* Th2NbN3 (space group No. 71): r2SCAN+rVV10 formation energy -1.6 eV/atom
* LiMgHgIn (space group No. 216): r²SCAN calculated band gap 0.0 eV
* BiTe (bismuth monotelluride) (space group No. 164), wavelength: 250, thickness: 10: PBEsol reflectance at 250 nm 48 %, plasmonic quality −ε1/ε2 at 250 nm 0.92, lightness L* 92, redness a* 0.00, yellowness b* 0.00, chroma C* 0.00
* TiGaAl2 (space group No. 139): r2SCAN+rVV10 net magnetic moment 0.0 μB/atom
* NiSiS (space group No. 29): HSE06 calculated least direct gap 1.20 eV
* LaOCl (lanthanum oxychloride) (space group No. 166): r²SCAN density 4.49 g/cm³, energy above competing phases 108 meV/atom, cohesive energy 6.09 eV/atom; vs experimental value: LaOCl (PbFCl type, P4/nmm): density = 5.41 g/cm³ (X-ray density from lattice constants, X-ray diffraction)
* NaMoO3F (space group No. 12): HSE06 net magnetic moment 0.0 μB/atom
* Li2BaGeO4 (space group P3121): r2SCAN, static, by perturbation theory largest static d for like polarisations 0.58 pm/V, powder-averaged static d 0.40 pm/V
* LiN3 (lithium azide) (space group No. 191): r²SCAN density 1.41 g/cm³, energy above competing phases -6 meV/atom, cohesive energy 4.15 eV/atom, states at Fermi level 0.38 per eV per atom; vs experimental value: LiN3 (monoclinic, C2/m): density = 1.83 g/cm³
* CoPd (space group P4/mmm): r²SCAN net magnetic moment 1.2 μB/atom; vs experimental value: CoPd (Fm-3m): saturation moment per atom = 1.16 μB (extrapolated to 0 K and infinite field, magnetic induction)
* colquiriite lithium calcium hexafluoroaluminate: r²SCAN density 3.00 g/cm³, energy above competing phases -19 meV/atom, cohesive energy 5.26 eV/atom; vs experimental value: density = 2.99 g/cm³ (trigonal, 300 K)
* GaSe (gallium(II) selenide) (space group No. 12): r2SCAN+rVV10 density-of-states mass of the electrons 0.31 mₑ, electron mass in the lightest direction 0.22 mₑ, electron mass in the heaviest direction 0.43 mₑ, electrons' distance to the next band at their edge 0.63 eV, density-of-states mass of the holes 0.60 mₑ, hole mass in the lightest direction 0.14 mₑ; vs experimental value: GaSe (phase not stated): electron mass = 0.5 m_e (in the basal plane, indirect-gap conduction band minimum), hole mass = 0.5 m_e (density-of-states, approximate value, p-type, Hall constant)
* BaCu2 (space group No. 191): anisotropic Eliashberg theory in PBEsol superconducting temperature by anisotropic Eliashberg theory 0.0 K
* rock-salt tin(II) selenide: r²SCAN calculated band gap 0.0 eV; vs experimental value: SnSe (orthorhombic (GeS-type, Pnma)): band gap = 0.99 eV (single crystal, 20 K, x-polarised optical absorption)
* Pd4PtHgSe (space group No. 123): r²SCAN volume 17 Å³/atom
* double perovskite strontium aluminum niobate, temperature: 600, bands: hse06, doping: 21: Boltzmann transport at a constant relaxation time (r2SCAN's bands fitted to HSE06's, with spin-orbit coupling) Seebeck coefficient with 10²¹ holes per cm³ at 600 K from the bands alone 208 μV/K, conductivity mass with 10²¹ holes per cm³ at 600 K 1.76 mₑ, complexity factor with 10²¹ holes per cm³ at 600 K 5.0, peak power factor with holes at 600 K for 10 fs 68.8 μW/(cm K²), peak power factor with holes at 600 K for 10 fs along the best axis 68.8 μW/(cm K²), ratio of the best axis's peak power factor with holes at 600 K to the worst axis's at that doping 1.0